First-principles data

Crystal  Symmetry  System  Method  Remark  Result  measured
Sn₃CoZr₂Hf₃  P6₃/mcm  -  r2SCAN meta-GGA  -  net spin moment 0.06 μ_B/atom  -
SnCrRbO₄  Pm  -  r2SCAN+U  -  enthalpy of formation -2.07 eV/atom  -
NaCuF3  P-1  -  r2SCAN meta-GGA  -  average volume per atom 11.7 Å³/atom  -
Be₂AcF₇  R-3  -  r2SCAN+rVV10  -  enthalpy of formation -3.89 eV/atom  -
KNiSe  P63/mmc  -  GGA-PBEsol  the magnetic order is undecided  maximum local magnetic moment 0.26 μB; Js 0.00 T; abs(P(EF)) 0.0 %; E(lowest non-FM order) − E(FM) 0.0 meV per magnetic atom  -
KTlPbBr4  Imma  -  r2SCAN meta-GGA  -  net spin moment 0.00 μ_B/atom  -
defect chalcopyrite cadmium gallium selenide  -  -  HSEsol  -  enthalpy of formation -0.74 eV/atom  -
Os₄TaY  F-43m  -  GGA-PBE  -  K0 249 GPa  -
B2 RuPu  -  -  GGA-PBE  -  net spin moment 2.19 μ_B/atom  -
AgYbSb  Pnma  -  r2SCAN meta-GGA  -  average volume per atom 24.3 Å³/atom  volume = 24.57 Å³/atom (diffraction)
Rb₂CsBr₃  I4/mmm  -  r2SCAN+rVV10  -  density 3.53 g/cc; E_hull (compound itself excluded from the hull) 26 meV/atom; cohesion energy 3.13 eV/atom  -
AcP  Fm-3m  -  HSEsol  -  calculated electronic band gap 0.42 eV  -
potassium aurate  C2/c  -  r2SCAN meta-GGA  -  enthalpy of formation -0.89 eV/atom  -
ZnHg₂SrO₄  I222  -  HSEsol  -  enthalpy of formation -1.23 eV/atom  -
Cr₅F₁₃  P2₁/m  -  r2SCAN+U  -  net spin moment 0.00 μ_B/atom  -
MnCuAsS  Cmcm  transition: Néel  r2SCAN fit to orders  -  Curie-Weiss temperature from energy mapping -437 K  -
ordered Cs₀.₅Rb₀.₅Br  P4/mmm  -  an optimally tuned hybrid (PBE-based, with a spin-orbit correction)  -  offset of the lowest direct gap above the band gap, calculated with the optimally tuned hybrid 0.00 eV  -
barium metatantalate  P4/mmm  -  r2SCAN meta-GGA  -  average volume per atom 14.1 Å³/atom  -
zincblende cadmium sulfide  F-43m  -  DD-RSH-CAM with spin-orbit coupling  -  calculated electronic band gap 2.66 eV  band gap = 2.42 eV (sphalerite, 298 K)
InTlO₂  R-3m  -  r2SCANh  -  net spin moment 0.00 μ_B/atom  -
Mn5GeO8  C2  -  r2SCAN meta-GGA  -  density 5.06 g/cc; E_hull (compound itself excluded from the hull) 71 meV/atom; cohesion energy 4.98 eV/atom; DOS(EF) 0.12 per eV per atom  -
Sn₂Hf₅Te₂S₁₀  C2/m  -  HSE06 hybrid DFT  -  calculated electronic band gap 1.20 eV  -
Sb2OS2  Pmmn  -  r2SCAN+D4  -  net spin moment 0.00 μ_B/atom  -
RuTi₄  I4/m  -  r2SCAN meta-GGA  -  net spin moment 0.00 μ_B/atom  -